Formula; Space group; Case; Method; Remark; Result; experiment
Ga4SbP4As; #160; in the unit cell of Ga4AlP4As; DFT-LDA; -; calculated band-gap energy 0.0 eV; -
KCu2TaSe4; #40; -; PET-MAD-S 1.6 (machine-learned potential); -; atomic volume 26 Å3/atom; volume = 25.52 Å³/atom (diffraction)
AgCu2Al; #187; -; GGA-PBEsol; doubtful; average DOS within approximately ±0.2 eV of the Fermi level 0.209 states/eV per atom; -
GaAlO3; Cm; -3% biaxial strain in the (001) plane; HSE06@PBE; -; calculated minimum direct band gap 5.471 eV; GaAlO3 (alloy, R-3c): band gap = 6.45 eV (film, XPS energy-loss onset)